DFT results

| crystal | symmetry | theory | result | lab value |
|---|---|---|---|---|
| Heusler Co₂FeSi | - | DFT-LDA | net moment 1.21 μB/atom | saturation moment per atom 1.492 μB (L2_1 Heusler, 5 K, SQUID magnetometry) |
| ErPt₂ | Fd3̄m | AM05 | energy of formation -1.11 eV/atom | formation enthalpy -323.3 kJ/mol, or -1.117 eV/atom (powder, direct synthesis calorimetry) |